DFT results

Crystal & Space group & Case & Functional & Remark & Result & lab value \\
\hline
silver bismuth telluride & R3m & - & DFT-HSE06 & doubtful: it relaxed to a cell whose proportions differ from the given one's by over 8% & calculated E$_g$ (direct) 1.609 eV & AgBiTe2 (rocksalt (B1), Fm-3m): band gap 0.3 eV \\
B1 cadmium(II) oxide & - & (001) biaxial strain, ε = -1.6% & DFT-HSE06 & doubtful & calculated energy gap 0.83 eV & unstrained CdO (Fm-3m): optical gap 2.5 eV \\
Cd$_6$Zn$_2$Se$_5$Te$_3$ & P3m1 & - & PET-MAD-S 1.6 (machine-learned potential) & - & bulk modulus 45 GPa & - \\
Pb$_4$Cd$_2$Se$_3$Te$_3$ & Cm & - & DFT-r2SCAN & - & calculated E$_g$ (direct) 1.056 eV & - \\
antiperovskite Sr3SnO & Pm-3m & -1% biaxial strain in the (001) plane & TPSS & - & calculated energy gap 0.00 eV & - \\
CaBiSe$_2$Br & C2/m & - & DFT-PBEsol & - & ΔH$_f$ -1.21 eV/atom & - \\
MoZrV$_2$Se$_8$ & P2/m & at 1 GPa & rev-vdW-DF2 & - & calculated energy gap 0.00 eV & - \\
TaCoRh$_6$ & P4/mmm & - & DFT-r2SCAN & - & average DOS within approximately ±0.2 eV of the Fermi level 0.829 states/eV per atom; spin polarization near the Fermi level -19.33 %; largest on-site spin moment 2.267 Bohr magnetons & - \\
Fe$_2$Co$_3$Ge & C2/m & - & DFT-HSE06 & doubtful & average volume per atom 12.2 Å³/atom & - \\
IrPtRh$_4$Ni$_2$Al$_8$ & Imm2 & - & AM05 & - & calculated energy gap 0.00 eV & - \\
C$_{18}$Br$_6$ & Fdd2 & at 3 GPa & DFT (LDA) & - & average volume per atom 15.7 Å³/atom & C18Br6 (Fdd2) at ambient pressure: volume 19.28 Å³/atom (150 K, diffraction) \\
AgRa$_2$ReO$_6$ & Fm$\bar{3}$m & - & DFT-PBEsol & - & lowest Γ-point phonon frequency excluding acoustic modes (imaginary reported as negative) -101.2 1/cm & - \\
Ti$_3$Si & Fm$\bar{3}$m & - & DFT-HSE06 & - & magnetic moment per atom 0.48 μ_B/atom & - \\
NiAuIn & Imma & - & MS-B86bl & doubtful: it includes the strain energy of another functional's geometry & ΔH$_f$ -0.16 eV/atom & - \\
Sc$_4$ZrFe$_5$ & P4/mmm & - & DFT-HSE06 & - & average DOS within approximately ±0.2 eV of the Fermi level 0.556 states/eV per atom; spin polarization near the Fermi level -14.68 %; largest on-site spin moment 3.114 Bohr magnetons & - \\
Ta4Pt3 & P6/mmm & - & DFT-HSE06 & doubtful: it includes the strain energy of another functional's geometry & ΔH$_f$ -0.60 eV/atom & - \\